Crystal & Space group & System & Method & Remark & Cell volume per atom [Å³ per atom] & experiment \\
\hline
4H-germanium carbide & - & - & GGA-PBEsol & - & 12 & - \\
AgAuGeTe$_4$Zn & P2 & (2,2) superlattice & r²SCAN & - & 30 & - \\
NbNi$_3$ & P6$_3$/mmc & - & GGA-PBEsol & - & 12 & NbNi3 (Pmmn): volume = 12.32 Å³/atom (diffraction) \\
AuB$_4$Mg & P6/mmm & (1,1) superlattice & PET-OMat-S (machine-learned potential) & - & 10 & - \\
HfNb$_4$Ti & Amm2 & (1,1) superlattice & GGA-PBEsol & - & 18 & - \\
Ba₂HFI₂ & #11 & periodic 2/2 multilayer & r²SCAN & - & 29 & - \\
Cu$_3$MnPd$_4$ & P4/mmm & - & GGA-PBEsol & - & 13 & - \\
AuGaS$_2$ & I$\bar{4}$2d & - & GGA-PBEsol & - & 21 & - \\
Ag2SiSTe2 & Cmc21 & - & PET-OMat-S (machine-learned potential) & - & 28 & - \\
AlB2-type titanium diboride & - & - & PET-MAD-S 1.6 (machine-learned potential) & - & 9 & volume = 8.59 Å³/atom (diffraction) \\
reidite (zirconium silicate) & I4$_1$/a & - & r²SCAN & - & 10 & volume = 9.81 Å³/atom (diffraction) \\
AlInSe$_2$ & Pmmm & (3,3) superlattice & GGA-PBEsol & - & 23 & - \\
AlNb$_2$W & P4/mmm & - & GGA-PBEsol & - & 17 & - \\
TlInSb4 & P6/mmm & 1 + 1 superlattice & PET-MAD-S 1.6 (machine-learned potential) & - & 29 & - \\
CaYSeS & P4mm & 2 + 2 superlattice & MACE-MPA-0 (machine-learned potential) & - & 23 & - \\
CaMnO2 & P4/mmm & 1 + 1 superlattice & rigid-ion Morse (force field) & not the ground state & 13 & - \\
Sr₂Y₂O₄IBr & #99 & periodic 2/2 multilayer & GGA-PBEsol & - & 21 & - \\
CoMg$_2$Zn$_3$ & R$\bar{3}$m & - & r²SCAN & - & 15 & - \\
FeMnNi$_4$Pt$_2$ & P$\bar{4}$m2 & (2,2) superlattice & r²SCAN & - & 12 & - \\
Rb2TeSeS4 & P1 & - & PET-OMAD-S (machine-learned potential) & - & 30 & - \\
L12 Ni$_3$Pt & Pm$\bar{3}$m & - & DFT-LDA & - & 11 & - \\
Co$_2$FeGa$_2$Ir$_2$Zn & P4mm & (1,1) superlattice & GGA-PBEsol & - & 12 & - \\
FeMn & Cmcm & - & r²SCAN & - & 10 & - \\
CuPZr$_4$ & P4/mcc & - & PET-OMat-S (machine-learned potential) & - & 19 & - \\